Simulation summary

[PBEsol] simple cubic Bi (Pm-3m): lattice parameter a = 3.222 angstrom, calculated density = 10.37 g/cc, average nearest-neighbor distance = 3.222 angstrom [measured: Bi (trigonal, R-3m): density = 9.75 g/cm³ (298 K)]
[PBE] Pr7V4C9 (C2/m): lattice parameter a = 11.82 angstrom, unit-cell parameter b = 5.372 angstrom, c lattice constant = 12.05 angstrom, lattice angle β of the conventional cell = 109.3 deg
[PBE] Sb2SSeTe, two-dimensional crystal: lattice parameter a = 4.105 angstrom, average nearest-neighbor distance = 2.846 angstrom, vertical distance between the top and bottom atoms = 7.049 angstrom
[r2SCAN] W2NbCrN4 (P3m1): lattice parameter a = 2.840 angstrom, c lattice constant = 22.45 angstrom, calculated density = 12.04 g/cc, average nearest-neighbor distance = 2.130 angstrom, shortest Cr nearest-neighbour distance = 2.055 angstrom, first-shell Cr bond distance (max.) = 2.102 angstrom
[PBE+D3(BJ)] ordered InOCl0.5Br0.5 (Pmm2): lattice parameter a = 3.610 angstrom, unit-cell parameter b = 4.111 angstrom, c lattice constant = 8.404 angstrom, calculated density = 5.019 g/cc, average nearest-neighbor distance = 2.309 angstrom, shortest In nearest-neighbour distance = 2.155 angstrom
[PBEsol] CsVBr3 (P6_3/mmc), no spin: lattice parameter a = 7.797 angstrom, c lattice constant = 5.418 angstrom, calculated density = 4.932 g/cc, average nearest-neighbor distance = 2.767 angstrom [measured: CsVBr3 (P63/mmc): a = 7.57, c = 6.32 Å (diffraction)]
[r2SCAN] PbSnSSe (Amm2): lattice parameter a = 4.271 angstrom, unit-cell parameter b = 4.228 angstrom, c lattice constant = 11.99 angstrom, calculated density = 6.700 g/cc, average nearest-neighbor distance = 2.693 angstrom, shortest Pb nearest-neighbour distance = 2.729 angstrom
[PBE] BeZnS2 (P3m1), +1.5% biaxial strain in the (0001) plane: lattice parameter a = 3.694 angstrom, c lattice constant = 5.989 angstrom, calculated density = 3.249 g/cc, average nearest-neighbor distance = 2.187 angstrom, shortest Zn nearest-neighbour distance = 2.316 angstrom, first-shell Zn bond distance (max.) = 2.343 angstrom
[r2SCAN] Al4ZrC4 (P-3m1): lattice parameter a = 3.340 angstrom, c lattice constant = 21.99 angstrom, calculated density = 3.864 g/cc, average nearest-neighbor distance = 2.041 angstrom, shortest Al nearest-neighbour distance = 1.916 angstrom, first-shell Al bond distance (max.) = 2.179 angstrom [measured: a = 3.325, c = 21.972 Å (X-ray powder diffraction)]
[PBEsol] Sr2TiSnO6 (P4/mmm): lattice parameter a = 5.617 angstrom, c lattice constant = 3.991 angstrom, calculated density = 5.774 g/cc, average nearest-neighbor distance = 2.128 angstrom
[r2SCAN] ordered NbW0.75Mo0.25 (Pm), -1.5% biaxial strain in the (001) plane: lattice parameter a = 2.756 angstrom, unit-cell parameter b = 8.955 angstrom, c lattice constant = 5.442 angstrom, calculated density = 12.76 g/cc, average nearest-neighbor distance = 2.746 angstrom, shortest W nearest-neighbour distance = 2.734 angstrom
[PBEsol] NaZnHBr2 (Pmmm): lattice parameter a = 3.512 angstrom, unit-cell parameter b = 3.737 angstrom, c lattice constant = 7.394 angstrom, calculated density = 4.263 g/cc, average nearest-neighbor distance = 2.401 angstrom
[PBE+D3(BJ)] trigonal Se (P3_221): lattice parameter a = 4.040 angstrom, c lattice constant = 5.134 angstrom, calculated density = 5.421 g/cc, average nearest-neighbor distance = 2.445 angstrom, shortest Se nearest-neighbour distance = 2.445 angstrom, first-shell Se bond distance (max.) = 2.445 angstrom [measured: a = 4.36 Å (γ, hexagonal), density = 4.8 g/cm³ (hexagonal-rhombohedral, gray)]
[PBE] Ti2VMoN4 (Cm), +3.6% biaxial strain in the (010) plane: lattice parameter a = 10.34 angstrom, unit-cell parameter b = 2.900 angstrom, c lattice constant = 5.473 angstrom, calculated density = 6.162 g/cc, average nearest-neighbor distance = 2.047 angstrom, shortest V nearest-neighbour distance = 2.016 angstrom
[PBEsol] SiSe2 (P3_121), -1% biaxial strain in the (0001) plane: lattice parameter a = 5.909 angstrom, c lattice constant = 7.208 angstrom, calculated density = 4.253 g/cc, average nearest-neighbor distance = 2.303 angstrom, shortest Se nearest-neighbour distance = 2.303 angstrom, first-shell Se bond distance (max.) = 2.304 angstrom [measured: unstrained SiSe2 (Ibam): density = 3.65 g/cm³]
[PBE] GePbCSn (P-4m2), -1.6% biaxial strain in the (001) plane: lattice parameter a = 3.960 angstrom, c lattice constant = 12.20 angstrom, calculated density = 7.128 g/cc, average nearest-neighbor distance = 2.434 angstrom, shortest Sn nearest-neighbour distance = 2.288 angstrom, first-shell Sn bond distance (max.) = 2.615 angstrom